Computed values

AsMg2RbSe [I-4m2], (001) biaxial strain, ε = -1.5% by PBEsol+D3 -> average volume per atom 30.9 Å^3/atom
double perovskite Ba2CoMoO6 by LDA -> DOS within ~0.2 eV of EF 0.448 states/eV per atom, spin polarization near the Fermi level -98.75 %, maximum site-projected spin moment 2.591 Bohr magnetons; vs lab value: ordered moment = 2 μB (for Co, 4 K, neutron diffraction)
NbO6Pb2Sn [P4mm] by r²SCAN -> E_f -1.90 eV per atom
GaMo4Se8 [F-43m], (110) biaxial strain, ε = -1.2% by PBEsol -> net magnetic moment μ 0.07 μB per atom
TaSi2CGe2 [P3m1], at 6 GPa by SevenNet-0 (machine-learned potential) -> average volume per atom 14.8 Å^3/atom
CuKO [C2/c], pressure: 2.5 GPa by HSE06 -> theoretical minimum direct band gap 3.109 eV
Au2CoInSn [P3m1] by MS2 -> net magnetic moment μ 0.42 μB per atom
Se4SnZr [P-3m1] by r2SCAN+D3(BJ) -> E_f -1.01 eV per atom
Li2O6WZr [R3] by PET-MAD-S 1.6 (machine-learned potential) (remark: without LO-TO splitting) -> highest-frequency Γ mode without LO–TO splitting 889 cm^-1
bismuth-IV, (001) biaxial strain, ε = -0.5% by PBE -> average volume per atom 32.4 Å^3/atom; vs lab value: unstrained Bi (R-3m): volume = 34.99 Å³/atom (4 K, diffraction)
SiSn [P3m1], -1.5% biaxial strain in the (0001) plane, other dimensions held by LDA -> effective mass of electrons 0.20 m_e
AsGa2P [P3m1] by WC -> theoretical minimum direct band gap 0.599 eV; vs lab value: GaP0.5As0.5 (alloy, F-43m): smallest direct gap = 2.04 eV (polycrystal, 1e+17 carriers per cm³, 300 K, electroreflectance)